monoclinic Hg₂Pb₃S₅ [C2/m, monoclinic] / DFT (LDA) (remark: doubtful: it includes the strain energy of another functional's geometry) / enthalpy of formation: -0.40 eV per atom
tetragonal Mn₂Ba₃S₆ [I4/mmm, tetragonal], spins ferromagnetic / DFT-PBEsol / enthalpy of formation: -1.46 eV per atom
rhombohedral ordered Na₀.₅Li₀.₅PbCl₃ [R3, rhombohedral] / DFT (r2SCAN) / K_0: 22 GPa
orthorhombic Ga₂PN [Amm2, orthorhombic] / r2SCAN+rVV10 (remark: doubtful: two programs disagree under rev-vdW-DF2) / unit cell dimension b: 6.106 Å
Mg2TeO5 [Cmcm] / PET-OMat-S (machine-learned potential) / V/N: 12.6 Å³ per atom
rhombohedral ordered Hg₀.₈Zn₀.₂Se₀.₄Te₀.₆ [R3m, rhombohedral] / MACE-MPA-0 (machine-learned potential) / V/N: 33.1 Å³ per atom
triclinic C₂₈H₁₂F₄N₄O₂S₂ [P1̄, triclinic] / HSE06+D3 / V/N: 11.4 Å³ per atom; vs measured: volume = 11.58 Å³/atom (298 K, diffraction)
CaBAsO5 [P3121] / DFT (r2SCAN) / calculated lowest direct bandgap: 3.905 eV
monoclinic PtCo₃Fe [P2₁/m, monoclinic] / DFT-PBEsol / magnetic moment per atom: 1.59 μ_B/atom
orthorhombic RhCoTiSi [Cmmm, orthorhombic], -1% biaxial strain in the (001) plane / PET-OMat-S (machine-learned potential) / V/N: 12.7 Å³ per atom
orthorhombic NiCo₄ [Immm, orthorhombic] / DFT (r2SCAN) / longest Co bond length in the first coordination shell: 2.502 Å
tetragonal AuNi₅ [P4/mmm, tetragonal] / revTPSS / average DOS within approximately ±0.2 eV of the Fermi level: 1.429 states/eV per atom / spin polarisation in the vicinity of the Fermi level: -74.21 % / largest atomic spin magnetic moment: 0.674 μ_B
Sr2Pt4Si3 [I-4m2] / DFT (r2SCAN) / index of refraction at 193 nm: 1.415 / k at 193 nm: 1.591
tetragonal ordered Sr₀.₈Ba₀.₂O [I4/m, tetragonal] / rigid-ion Morse (force field) (remark: without LO-TO splitting) / highest optical phonon frequency at Γ: 422 cm-1
chalcopyrite copper gallium telluride [I4̄2d, tetragonal] / DFT (LDA) / enthalpy of formation: -0.25 eV per atom; vs measured: formation enthalpy = -0.4358 eV/atom
orthorhombic PdRb₂BrCl₂I [Amm2, orthorhombic] / hybrid DFT (HSE06) / calculated lowest direct bandgap: 2.369 eV
hexagonal ferrous sulfide [P6₃/mmc, hexagonal], on the lattice of VS / DFT (r2SCAN) / magnetic moment per atom: 1.71 μ_B/atom
tetragonal Ni₂CoRu₅ [I4/mmm, tetragonal] / DFT-PBEsol / V/N: 12.3 Å³ per atom
tetragonal PdPt₂Ni₂Ru [P4/mmm, tetragonal] / PBEsol+DMFT / highest long-lived on-site d-electron moment in the paramagnetic (PM) phase: 0.357 μ_B / maximum equal-time d-shell moment: 1.613 μ_B / ratio of the quasiparticle effective mass to the band mass: 1.783
tetragonal Y₂CuPSe₂ [I4̄m2, tetragonal] / DFT-PBEsol / lowest ω_opt(Γ) (< 0 if imaginary): 20.29 cm-1
CsRb3Cu2Sn2 [Pm] / DFT (r2SCAN) / average DOS within approximately ±0.2 eV of the Fermi level: 0.676 states/eV per atom
K4Li2AlGaP4 [I222], +0.75% biaxial strain in the (001) plane / DFT-PBEsol / V/N: 22.8 Å³ per atom
tetragonal Ga₂CuIr₂CrTi₂ [P4̄m2, tetragonal], +0.5% uniaxial strain along [100] / DFT-PBEsol / average DOS within approximately ±0.2 eV of the Fermi level: 0.531 states/eV per atom / spin polarisation in the vicinity of the Fermi level: -43.52 % / largest atomic spin magnetic moment: 1.310 μ_B / energy difference ΔE with respect to the unstrained lattice: 0.169 meV per atom / longitudinal stress in uniaxial tension (+) or compression (−): 1.048 GPa
cubic Au₇Nb [Fm3̄m, cubic] / hybrid DFT (HSE06) (remark: doubtful: a missing or small moment may come from starting with too little spin, or none) / average DOS within approximately ±0.2 eV of the Fermi level: 0.823 states/eV per atom
tetragonal AlAuV₂ [I4/mmm, tetragonal] / hybrid DFT (HSE06) / calculated electronic band gap: 0.00 eV
orthorhombic potassium bisulfide [Pmc2₁, orthorhombic] / PBEsol+D3(BJ) (remark: doubtful) / hole effective mass (harmonic mean over directions): 4.164 mₑ
monoclinic Ru₆AgCo [P2/m, monoclinic], on the lattice of CoAgCu6 / DFT-PBEsol / average DOS within approximately ±0.2 eV of the Fermi level: 0.949 states/eV per atom / spin polarisation in the vicinity of the Fermi level: -13.90 % / largest atomic spin magnetic moment: 0.932 μ_B
trigonal Hf₃ScC₂Te₂ [P3̄m1, trigonal], P-3m1 order with 17% unlike pairs / PET-MAD-S 1.6 (machine-learned potential) / V/N: 17.6 Å³ per atom
monoclinic Ga₄SnS₇ [Pc, monoclinic], -2% biaxial strain in the (001) plane / DFT-PBEsol / hole effective mass (harmonic mean over directions): 1.044 mₑ / energy difference ΔE with respect to the unstrained lattice: 5.380 meV per atom / average in-plane stress (σ_xx + σ_yy)/2 (tensile > 0): -1.822 GPa
orthorhombic Rh₂Ni₂WNb [Imm2, orthorhombic] / r2SCAN+rVV10 / average DOS within approximately ±0.2 eV of the Fermi level: 1.147 states/eV per atom
monoclinic SnTi₂Sr₂O₈ [C2/m, monoclinic] / hybrid DFT (HSE06) / mean distance between the strontium site and the 6 closest atoms: 2.504 Å
CdPb4Se5 [I4/mmm] / DFT-PBEsol / enthalpy of formation: -0.51 eV per atom